Simulation summary

| Compound | Space group | System | experiment | Functional | Remark | Result |
|---|---|---|---|---|---|---|
| Ga4InAu3Ba2 | P-4m2 | Va_Au^0 center (5-fold site), 30-atom simulation cell | - | r2SCAN meta-GGA | - | average outward breathing displacement of the defect's nearest neighbours -0.116 Å; largest host-atom relaxation distance 0.357 Å |
| MoTe2 | P-6m2 | - | MoTe2 (2H): band gap 1.0 eV (indirect) | MN12-SX | - | theoretical width of the largest electronic gap close to EF 1.300 eV; theoretical highest occupied to lowest unoccupied eigenvalue gap 1.300 eV |
| W2B | I4/mcm | P_B center, 1 of 8 replaced | - | PET-MAD-S 1.6 (machine-learned potential) | - | substitution energy E_sub 0.8 eV |
| Ga3Al5P5As3 | Cm | neutral Ga vacancy (site 3 of 3), 32-atom cell, from the pure elements | - | r2SCAN+D3(BJ) | doubtful: it includes the strain energy of another functional's geometry | formation enthalpy 4.2 eV |
| Ag2YLa | P4/mmm | - | - | PET-OMat-S (machine-learned potential) | - | formation enthalpy -0.3 eV per atom |
| Bi2CdK4(11-20) surface | R-3m | 12.2 Å thick | - | r2SCAN meta-GGA | - | theoretical lowest direct bandgap 0.652 eV |
| Rb4KF5 | I4/mmm | - | - | DFT (PBEsol) | - | elastic constant C33 61.11 GPa; elastic constant C44 10.90 GPa; Poisson's ratio (Hill) 0.283; polycrystalline longitudinal elastic wave velocity vl 3.662 km s⁻¹; speed of sound (shear waves, polycrystal) 2.013 km s⁻¹; elastic-constant Debye temperature TD 240.5 K |
| SnTiScN | P-3m1 | Va_Sc^0 center, 32-atom simulation cell | - | r2SCAN+SOC | - | D(E) averaged from about 0.4 eV below to about 0.4 eV above EF 0.540 states/eV per atom |
| HfSnPtS6 | - | sheet | - | HSE12 | - | CBM depth below vacuum 4.6 eV |
| RuCo4Ni3 | Pmm2 | (110) surface, 6.1 Å film | - | HSE06 hybrid DFT | - | D(E) averaged from about 0.2 eV below to about 0.2 eV above EF 0.209 states/eV per atom; near-EF spin polarization -3.56 %; maximum site-projected spin moment 2.244 μB |
| Ag5ZrSc4(1 1 0) surface | P4/mmm | 9.5 Å thick | - | r2SCAN+D3(BJ)-ATM | - | D(E) averaged from about 0.2 eV below to about 0.2 eV above EF 0.953 states/eV per atom |
| Ta3InB2 | P63/mmc | neutral Ta vacancy (6-fold site), 36-atom cell | - | AM05 | - | D(E) averaged from about 0.4 eV below to about 0.4 eV above EF 0.376 states/eV per atom |
| Cu3NiCo2(11-20) surface | P3m1 | 4.9 Å thick | - | HSE06 hybrid DFT | - | net spin moment 0.8 μB/atom |
| RbCl | R3m | S_Cl center (site 2 of 2), dopant: S, 7.14% | - | r2SCAN meta-GGA | - | lattice parameter a 4.596 Å; cell parameter along the c axis 23.86 Å; average bond length at the dopant site (6 nearest neighbors) 3.362 Å; atomic volume change ΔΩ/Ω0 0.756 % |
| Mn2Fe4CoNiPd4 | Pmm2 | - | - | DFT (PBEsol) | - | net spin moment 1.8 μB/atom |
| CoNi2Cu2Al5 | P4mm | (110) surface, 6.1 Å film | - | r2SCAN meta-GGA | - | work function φ 4.8 eV |
| Au5SiSb | P4/mmm | Sb_i^0 center, 28-atom simulation cell | - | DFT (PBEsol) | - | D(E) averaged from about 0.4 eV below to about 0.4 eV above EF 0.299 states/eV per atom |
| AlGa5N6 | Pm | O_i^0 center, 24-atom supercell, referenced to the pure elements | - | DFT (PBEsol) | - | formation enthalpy 1.4 eV |
| Pt3PdSe8 | - | sheet | - | DFT-LDA | - | theoretical width of the largest electronic gap close to EF 0.906 eV; theoretical highest occupied to lowest unoccupied eigenvalue gap 0.906 eV |
| K2NaCrF6 | Fm-3m | - | volume 14.17 Å³/atom (293 K, diffraction) | r2SCAN meta-GGA | - | volume 14 Å3/atom |
| ZnAuTi4(1 1 0) surface | P4/mmm | 8.5 Å thick | - | r2SCAN+SOC | - | D(E) averaged from about 0.2 eV below to about 0.2 eV above EF 1.318 states/eV per atom |
| Pb3S2Te | P-1 | Va_Pb^0 center (next to 5 S and 1 Te), 24-atom supercell, referenced to the pure elements | - | r2SCAN+SOC | doubtful: it includes the strain energy of another functional's geometry | formation enthalpy 2.1 eV |
| TaNb3C2N2 | P-6m2 | - | - | DFT (PBEsol) | - | frequency of the lowest Γ-point optical mode (negative values denote imaginary frequencies) 99.99 cm⁻¹ |
| UO3 | P212121 | Se_O center (site 1 of 3), 1 of 24 replaced | undoped UO3 (phase not stated): band gap 2.3 eV | HISS | - | theoretical width of the largest electronic gap close to EF 2.720 eV; theoretical highest occupied to lowest unoccupied eigenvalue gap 2.720 eV |